Computed values

formula; space group; case; functional; remark; result; observed
α-NbPd3; -; -1.2% biaxial strain in the (100) plane; DFT-r2SCAN; -; "lattice constant c 7.933 Å; density 11.29 g/cm³; mean distance to the nearest neighbour 2.762 Å; shortest distance from Pd to its first shell of neighbours 2.761 Å; longest distance from Pd to its first shell of neighbours 2.809 Å; strain normal to the (100) plane 1.499 %"; unstrained NbPd3 (I4/mmm): a = 3.87, c = 7.96 Å (diffraction)
tetragonal Zr2AgIn; No. 99; -; DFT (LDA); doubtful; lattice constant c 6.545 Å; -